crystal & symmetry & system & method & calculated band gap [eV] & measured \\
\hline
InGaSSe & R3m & - & GW (G₀W₀@PBE) & 1.58 & - \\
hexagonal SSeSn & P$\bar{6}$m2, no. 187 & - & DFT (PBEsol) & 0.00 & SSeSn (alloy, P-3m1): band gap 1.59 eV (nanostructure, diffuse reflectance) \\
rhombohedral BiFeLa$_{2}$O$_{6}$ & R$\bar{3}$, no. 148 & - & PBE+U & 1.50 & - \\
ZrOS & P213 & +2.25% biaxial strain in the (001) plane & HSE06@PBE & 3.66 & - \\
trigonal MgPbS$_{3}$Zn & P3m1, no. 156 & in the unit cell of MgCdZnS$_{3}$ & HSE03 & 0.82 & - \\
trigonal strontium cerate & P3m1, no. 156 & - & DFT (PBE) & 1.86 & - \\
tetragonal InNaO & P4/mmm, no. 123 & ε$_{biax}$ = +2.4% in the (001) plane & DFT (PBEsol) & 0.00 & - \\
Na3YBr6 & Fm-3m & - & HSE06@PBE & 4.15 & - \\